Calculated properties

At the optB88-vdW level, Ti$_{2}$NbVO$_{8}$ (P1) shows a density of states within about 0.4 eV of the Fermi energy of 0.381 states/eV per atom, a spin polarization near E$_{F}$ of 74.65 % and a highest spin moment of any atom of 1.422 μ_B.
At the GGA-PBE level, a Si substitutional on P in wurtzite AlP (P6$_{3}$mc) (sublattice concentration 1/18) (remark: doubtful) shows a total magnetization of the cell of 0.500 μ_B and a highest spin moment of any atom of 0.209 μ_B.
According to PET-MAD-S 1.6+D3(BJ) (machine-learned potential), Mg substituting for Cu (site 2 of 2) in Cu2ZnSnS4 (I-4) (1 in 8) has an energy of substitution of -1.75 eV.
According to GGA-PBEsol, InGaAlPAs2 (Cc) has a hole effective mass m$_{h}$* harmonically averaged over directions of 0.147 m_e and a formation energy referenced to the Cm phases of In$_{2}$AlPAs$_{2}$ and Ga$_{2}$AlPAs$_{2}$ of 3.557 meV per atom.
At the LDA level, the (111) facet of antifluorite potassium hexachloroplatinate(IV) (Fm-3m) (slab thickness = 17.3 Å) shows an ionization energy of 6.57 eV.
According to PBE+D3(BJ), NbWSe$_{4}$ (Pm) has a density of states within about 0.4 eV of the Fermi energy of 0.452 states/eV per atom.
According to GGA-PBEsol, a N substitutional on O (next to 1 Ge and 2 Si) in GeSiO$_{4}$ (Cmmm) (sublattice concentration 1/16) (remark: doubtful) has a total magnetization of the cell of 1 μ_B and a highest spin moment of any atom of 0.294 μ_B.
At the HSE06@PBE level, the (10-10) surface of wurtzite GaN (P63mc) (5.5 Å film) shows a theoretical energy gap of 3.12 eV. Measurements on bulk GaN (wurtzite, P63mc) find a band gap of 3.51 eV (2 K).